{"compound": "YMgCd", "space_group": "P-62m", "method": "r2SCAN", "bulk elastic modulus [GPa]": 55}
{"compound": "orthorhombic thulium borate", "space_group": "No. 40", "method": "r2SCAN", "bulk elastic modulus [GPa]": 131}
{"compound": "trigonal Ti3Se2S4", "space_group": "No. 156", "method": "r²SCAN+rVV10", "bulk elastic modulus [GPa]": 40}
{"compound": "rhombohedral boron subphosphide", "space_group": "No. 166", "method": "r2SCAN", "bulk elastic modulus [GPa]": 207, "measured": "bulk modulus 192 GPa (rhombohedral, alpha-boron related, powder, 300 K, synchrotron X-ray diffraction in diamond anvil cell)"}
{"compound": "orthorhombic Rb2Mg2Te3", "space_group": "No. 62", "method": "r²SCAN+rVV10", "bulk elastic modulus [GPa]": 19}
{"compound": "orthorhombic CaAg6Al6", "space_group": "No. 71", "method": "r2SCAN", "bulk elastic modulus [GPa]": 90}
{"compound": "hexagonal Ta5Ge3B", "space_group": "No. 193", "method": "r2SCAN", "bulk elastic modulus [GPa]": 218}
{"compound": "orthorhombic YNiSi2", "space_group": "No. 63", "method": "r2SCAN", "bulk elastic modulus [GPa]": 131}
{"compound": "hexagonal Ni6GeSb", "space_group": "No. 187", "method": "r2SCAN", "bulk elastic modulus [GPa]": 200}
{"compound": "monoclinic IrAl2Si2", "space_group": "No. 12", "method": "PBEsol", "bulk elastic modulus [GPa]": 146}
{"compound": "orthorhombic YPd2Ga", "space_group": "No. 62", "method": "r2SCAN", "bulk elastic modulus [GPa]": 119}
{"compound": "tetragonal Sr4OF6", "space_group": "No. 137", "method": "r2SCAN", "bulk elastic modulus [GPa]": 70}
{"compound": "rhombohedral Ti8O2N3", "space_group": "No. 166", "method": "r2SCAN", "bulk elastic modulus [GPa]": 202}
{"compound": "orthorhombic Hf2NiN", "space_group": "No. 63", "method": "r2SCAN", "bulk elastic modulus [GPa]": 203}
{"compound": "chalcopyrite silver indium telluride", "method": "r2SCAN", "bulk elastic modulus [GPa]": 42, "measured": "bulk modulus 29.6 GPa (chalcopyrite)"}
{"compound": "NiSeO4·H2O", "space_group": "C2/c", "method": "r²SCAN+U", "bulk elastic modulus [GPa]": 60}
{"compound": "hexagonal Sc2Ni12P7", "space_group": "No. 174", "method": "r2SCAN", "bulk elastic modulus [GPa]": 195}
{"compound": "AuInO2", "space_group": "P63/mmc", "method": "r2SCAN", "bulk elastic modulus [GPa]": 140}
{"compound": "tetragonal Y4SiSe3", "space_group": "No. 139", "method": "r2SCAN", "bulk elastic modulus [GPa]": 79}
{"compound": "Ba2Co2AlF11", "space_group": "P32", "method": "r²SCAN+U", "bulk elastic modulus [GPa]": 61}
{"compound": "orthorhombic V2Co3Ga3", "space_group": "No. 71", "method": "LDA", "bulk elastic modulus [GPa]": 218}
{"compound": "Nb2Se", "space_group": "P4/nmm", "method": "r²SCAN+rVV10", "bulk elastic modulus [GPa]": 83}
{"compound": "cubic Co3InN", "space_group": "No. 221", "method": "r2SCAN", "bulk elastic modulus [GPa]": 214}
{"compound": "monoclinic BiScO4", "space_group": "No. 13", "method": "r²SCAN+rVV10", "bulk elastic modulus [GPa]": 153}
{"compound": "LiCa3OsO6", "space_group": "R-3c", "method": "r2SCAN", "bulk elastic modulus [GPa]": 112}
{"compound": "monoclinic Sr3Si2As4", "space_group": "No. 15", "method": "r2SCAN", "bulk elastic modulus [GPa]": 46}
{"compound": "rhombohedral CdMn2SnO6", "space_group": "No. 146", "method": "r2SCAN", "bulk elastic modulus [GPa]": 160}
{"compound": "rhombohedral CaHfN2", "space_group": "No. 166", "method": "r²SCAN+rVV10", "bulk elastic modulus [GPa]": 185}
{"compound": "TaMo", "space_group": "Pm-3m", "method": "r2SCAN", "bulk elastic modulus [GPa]": 241}
{"compound": "monoclinic Mg2ZnTe3", "space_group": "No. 9", "method": "r²SCAN+rVV10", "bulk elastic modulus [GPa]": 43}
{"compound": "orthorhombic PbMnO(BO3)", "space_group": "No. 62", "method": "r2SCAN", "bulk elastic modulus [GPa]": 65}
{"compound": "orthorhombic LiMgVO4", "space_group": "No. 63", "method": "r²SCAN+rVV10", "bulk elastic modulus [GPa]": 108}